First-principles data

HSE06 predicts that a 2D sheet of InS (on the lattice of InSe) has a VBM depth below vacuum of 6.68 eV.
r2SCAN gives NdBC (I4mm) a total magnetic moment per atom of 1.02 μB per atom.
PBEsol predicts that a 2D sheet of CaGeBr5Cl has a computed smallest direct gap of 1.825 eV.
rVV10 gives Ga4TeSeS2 (P3m1) (+1.5% biaxial strain in the (0001) plane) a lowest q = 0 optical phonon frequency ν_opt (minus sign if imaginary) of 21.19 cm⁻¹.
LDA gives FeNiTe2 (P-3m1) (-4.5% biaxial strain in the (10-10) plane, other dimensions held) an average DOS within approximately ±0.2 eV of the Fermi level of 0.828 states/eV per atom, a Fermi velocity averaged over the Fermi surface of 3.337 10⁵ m/s, a ΔE vs. the undeformed cell of 72.27 meV/atom and an avg. in-plane stress (+ = tension) of -17.23 GPa.
HSE06@PBE gives Ca2PbO4 (Pbam) a computed energy band gap of 2.72 eV. Measurements on it find an optical gap of 2.94 eV (from a Tauc plot, at an unstated temperature, by diffuse reflectance, on a powder).
LAK predicts that Li2AuSb (F-43m) has an average DOS within approximately ±0.2 eV of the Fermi level of 0.056 states/eV per atom.
PBE predicts that Mn2SSe (P3m1) (+1.6% biaxial strain in the (10-10) plane) (remark: not the ground state; doubtful) has an average DOS within approximately ±0.2 eV of the Fermi level of 0.308 states/eV per atom and a spin polarization P close to the Fermi level of -36.31 %.
PBEsol predicts that Sn3S2Se (Immm) (-2% biaxial strain in the (100) plane) has a longest S–X distance (X = first-shell neighbor) of 2.876 Å and a strain component in the direction normal to (100) of 1.586 %.
PBEsol gives HfZrO4 (Pc) (at 4 GPa) (remark: doubtful) a hole effective mass (harmonic mean over directions) of 2.382 m₀.
HSE06 gives LaSc2LuO6 (R32) a computed smallest direct gap of 5.396 eV.
PBE+D3(BJ) predicts that ZrSn4S8Se2 (P3m1) (+1.5% biaxial strain in the (0001) plane) has a m_e* of 0.60 m₀.